With PBE+D3(BJ), we obtain for tetragonal AsF5 (No. 87) a polycrystalline shear modulus in the Voigt-Reuss-Hill approximation of 10.22 GPa, a Young's modulus (Voigt–Reuss–Hill average) of 25.30 GPa, an elastic stiffness coefficient c11 of 8.50 GPa, an elastic stiffness coefficient c12 of 6.20 GPa and an elastic stiffness coefficient c13 of 4.07 GPa.
Calculations on monoclinic MgCd2Cu2HgO6 (No. 8) with SevenNet-l3i5 (machine-learned potential) yield a polycrystalline shear modulus in the Voigt-Reuss-Hill approximation of 17.54 GPa, a Young's modulus (Voigt–Reuss–Hill average) of 49.55 GPa, a Poisson's ratio (Hill) of 0.412, a longitudinal wave speed c_L in a polycrystal of 4.270 km s⁻¹, a transverse acoustic velocity v_T in polycrystalline form of 1.650 km s⁻¹ and a Debye temperature from elastic wave velocities of 228.7 K.
Calculations on tetragonal Fe2Co3Pd3 (No. 115) with EAM (force field) yield a polycrystalline shear modulus in the Voigt-Reuss-Hill approximation of 54.04 GPa, a Young's modulus (Voigt–Reuss–Hill average) of 147.2 GPa, an elastic stiffness coefficient c11 of 212.3 GPa, an elastic stiffness coefficient c12 of 162.6 GPa, an elastic stiffness coefficient c13 of 157.9 GPa and an elastic stiffness coefficient c33 of 215.8 GPa.
Calculations on cubic perovskite SrCrO3 (No. 221) with r2SCAN+rVV10 yield a polycrystalline shear modulus in the Voigt-Reuss-Hill approximation of 111.9 GPa, a Young's modulus (Voigt–Reuss–Hill average) of 282.7 GPa, a maximum local spin moment of 1.941 μB, a Poisson's ratio (Hill) of 0.263, a longitudinal wave speed c_L in a polycrystal of 7.865 km s⁻¹ and a transverse acoustic velocity v_T in polycrystalline form of 4.462 km s⁻¹. Experimentally, SrCrO3 (tetragonal perovskite, P4/mmm) has an ordered moment of 0.8 μB (for Cr, minority tetragonal phase).
Calculations on cubic ZrSn5N8 (No. 216) with PET-OMAD-S (machine-learned potential) yield a polycrystalline shear modulus in the Voigt-Reuss-Hill approximation of 95.17 GPa, a Young's modulus (Voigt–Reuss–Hill average) of 242.5 GPa, an elastic stiffness coefficient c11 of 278.0 GPa, an elastic stiffness coefficient c12 of 129.6 GPa and an elastic stiffness coefficient c44 of 112.4 GPa.
Calculations on orthorhombic AuPtCd2Pb2 (No. 22) with SevenNet-l3i5 (machine-learned potential) yield a polycrystalline shear modulus in the Voigt-Reuss-Hill approximation of 10.86 GPa and a Young's modulus (Voigt–Reuss–Hill average) of 30.47 GPa.
With MACE-MPA-0 (machine-learned potential), we obtain for trigonal InAlAsBi (No. 156) a polycrystalline shear modulus in the Voigt-Reuss-Hill approximation of 10.84 GPa, a Young's modulus (Voigt–Reuss–Hill average) of 29.79 GPa, an elastic stiffness coefficient c11 of 46.82 GPa, an elastic stiffness coefficient c12 of 31.33 GPa, an elastic stiffness coefficient c13 of 33.37 GPa and an elastic stiffness coefficient c33 of 76.64 GPa.
With r2SCAN, we obtain for orthorhombic MnS (No. 36) a polycrystalline shear modulus in the Voigt-Reuss-Hill approximation of 17.48 GPa, a Young's modulus (Voigt–Reuss–Hill average) of 47.82 GPa, a maximum local spin moment of 4.140 μB, a Poisson's ratio (Hill) of 0.368, a longitudinal wave speed c_L in a polycrystal of 4.974 km s⁻¹ and a transverse acoustic velocity v_T in polycrystalline form of 2.276 km s⁻¹. When MnS (α, Fm-3m) is measured, the ordered moment is 5 μB (for Mn, 4.2 K).
Calculations on rock-salt VC (Fm-3m) with GFN1-xTB (tight binding) yield a polycrystalline shear modulus in the Voigt-Reuss-Hill approximation of 115.4 GPa, a Young's modulus (Voigt–Reuss–Hill average) of 293.6 GPa, an elastic stiffness coefficient c11 of 410.5 GPa, an elastic stiffness coefficient c12 of 116.6 GPa, an elastic stiffness coefficient c44 of 98.13 GPa and a Poisson's ratio (Hill) of 0.272. In experiments on it, the shear modulus is 159 GPa, the Young's modulus is 434 GPa (B1) and the Poisson's ratio is 0.22 (cubic).
Calculations on orthorhombic ZnAuAg2 (No. 25) with PET-OMat-S (machine-learned potential) yield a polycrystalline shear modulus in the Voigt-Reuss-Hill approximation of 22.43 GPa, a Young's modulus (Voigt–Reuss–Hill average) of 62.58 GPa, a Poisson's ratio (Hill) of 0.395, a longitudinal wave speed c_L in a polycrystal of 3.340 km s⁻¹, a transverse acoustic velocity v_T in polycrystalline form of 1.391 km s⁻¹ and a Debye temperature from elastic wave velocities of 181.8 K.
Calculations on PbGe2SiO8 (P2) with PBE yield a polycrystalline shear modulus in the Voigt-Reuss-Hill approximation of 78.67 GPa, a Young's modulus (Voigt–Reuss–Hill average) of 206.3 GPa, a Poisson's ratio (Hill) of 0.311, a longitudinal wave speed c_L in a polycrystal of 6.460 km s⁻¹ and a transverse acoustic velocity v_T in polycrystalline form of 3.382 km s⁻¹.
Calculations on cubic Ge3As4 (No. 215) with PET-OMat-S (machine-learned potential) yield a polycrystalline shear modulus in the Voigt-Reuss-Hill approximation of 28.13 GPa, a Young's modulus (Voigt–Reuss–Hill average) of 68.86 GPa, an elastic stiffness coefficient c11 of 66.91 GPa, an elastic stiffness coefficient c12 of 28.86 GPa, an elastic stiffness coefficient c44 of 36.57 GPa and a Poisson's ratio (Hill) of 0.224.
Calculations on rhombohedral Al2PAs (No. 160) with MACE-MPA-0 (machine-learned potential) yield a polycrystalline shear modulus in the Voigt-Reuss-Hill approximation of 39.02 GPa, a Young's modulus (Voigt–Reuss–Hill average) of 102.4 GPa, an elastic stiffness coefficient c11 of 152.0 GPa, an elastic stiffness coefficient c12 of 64.47 GPa, an elastic stiffness coefficient c13 of 55.80 GPa and an elastic stiffness coefficient c33 of 162.4 GPa.
With SevenNet-0 (machine-learned potential), we obtain for Mg3ZnSi2O8 (R-3m) a polycrystalline shear modulus in the Voigt-Reuss-Hill approximation of 99.34 GPa, a Young's modulus (Voigt–Reuss–Hill average) of 250.2 GPa, an elastic stiffness coefficient c11 of 310.1 GPa, an elastic stiffness coefficient c12 of 113.2 GPa, an elastic stiffness coefficient c13 of 97.19 GPa and an elastic stiffness coefficient c33 of 323.7 GPa.
With r2SCAN, we obtain for zinc-blende SnGe a polycrystalline shear modulus in the Voigt-Reuss-Hill approximation of 36.95 GPa, a Young's modulus (Voigt–Reuss–Hill average) of 90.71 GPa, an elastic stiffness coefficient c11 of 90.18 GPa, an elastic stiffness coefficient c12 of 38.16 GPa and an elastic stiffness coefficient c44 of 46.75 GPa.
Calculations on WZ InP with PW91 yield a polycrystalline shear modulus in the Voigt-Reuss-Hill approximation of 31.02 GPa, a Young's modulus (Voigt–Reuss–Hill average) of 79.47 GPa, an elastic stiffness coefficient c11 of 105.0 GPa, an elastic stiffness coefficient c12 of 42.87 GPa and an elastic stiffness coefficient c13 of 32.23 GPa. Experiment gives InP (F-43m) a shear modulus of 33 GPa and a Young's modulus of 89 GPa.
With PET-OMat-S (machine-learned potential), we obtain for Mn7FeNi8 (Fmmm) a polycrystalline shear modulus in the Voigt-Reuss-Hill approximation of 42.50 GPa, a Young's modulus (Voigt–Reuss–Hill average) of 117.0 GPa, a Poisson's ratio (Hill) of 0.377, a longitudinal wave speed c_L in a polycrystal of 5.288 km s⁻¹, a transverse acoustic velocity v_T in polycrystalline form of 2.350 km s⁻¹ and a Debye temperature from elastic wave velocities of 342.3 K.
Calculations on B1 PbS with LDA yield a polycrystalline shear modulus in the Voigt-Reuss-Hill approximation of 35.04 GPa, a Young's modulus (Voigt–Reuss–Hill average) of 89.15 GPa, an elastic stiffness coefficient c11 of 164.0 GPa, an elastic stiffness coefficient c12 of 15.89 GPa, an elastic stiffness coefficient c44 of 20.12 GPa and a Poisson's ratio (Hill) of 0.272. Experiment gives it a shear modulus of 33 GPa (cubic, polycrystal, 293 K), a Young's modulus of 84 GPa (cubic, 293 K, polycrystal average from single-crystal data), a C11 of 127 GPa (galena, single crystal, 298 K), a C12 of 29.8 GPa (300 K), a C44 of 23 GPa (300 K) and a Poisson's ratio of 0.28 (rock salt, ultrasonic sound velocity).
With PBE, we obtain for monoclinic Sn2CSi5 (No. 8) a polycrystalline shear modulus in the Voigt-Reuss-Hill approximation of 22.70 GPa and a Young's modulus (Voigt–Reuss–Hill average) of 62.17 GPa.
Calculations on monoclinic FeCdSb2S2 (No. 6) with SevenNet-l3i5 (machine-learned potential) yield a polycrystalline shear modulus in the Voigt-Reuss-Hill approximation of 18.77 GPa, a Young's modulus (Voigt–Reuss–Hill average) of 52.09 GPa, a Poisson's ratio (Hill) of 0.387, a longitudinal wave speed c_L in a polycrystal of 4.037 km s⁻¹, a transverse acoustic velocity v_T in polycrystalline form of 1.731 km s⁻¹ and a Debye temperature from elastic wave velocities of 211.0 K.
With r2SCAN, we obtain for orthorhombic GaAlNP (No. 25) a polycrystalline shear modulus in the Voigt-Reuss-Hill approximation of 74.81 GPa, a Young's modulus (Voigt–Reuss–Hill average) of 187.7 GPa, a Poisson's ratio (Hill) of 0.255, an empirical Vickers hardness estimate of 11.30 GPa, a longitudinal wave speed c_L in a polycrystal of 7.644 km s⁻¹ and a transverse acoustic velocity v_T in polycrystalline form of 4.385 km s⁻¹.
With PBEsol, we obtain for omeiite (OsAs2) (Pnnm) a polycrystalline shear modulus in the Voigt-Reuss-Hill approximation of 127.7 GPa and a Young's modulus (Voigt–Reuss–Hill average) of 311.9 GPa.
With PBE+D3(BJ), we obtain for monoclinic ZnSnO2 (No. 6) a polycrystalline shear modulus in the Voigt-Reuss-Hill approximation of 16.90 GPa, a Young's modulus (Voigt–Reuss–Hill average) of 45.26 GPa, a Poisson's ratio (Hill) of 0.340, a longitudinal wave speed c_L in a polycrystal of 3.578 km s⁻¹ and a transverse acoustic velocity v_T in polycrystalline form of 1.764 km s⁻¹.
With Stillinger-Weber (force field), we obtain for Cd4HgTe5 (R3m) a polycrystalline shear modulus in the Voigt-Reuss-Hill approximation of 18.73 GPa, a Young's modulus (Voigt–Reuss–Hill average) of 49.00 GPa, an elastic stiffness coefficient c11 of 69.74 GPa, an elastic stiffness coefficient c12 of 30.23 GPa, an elastic stiffness coefficient c13 of 27.72 GPa and an elastic stiffness coefficient c33 of 72.13 GPa.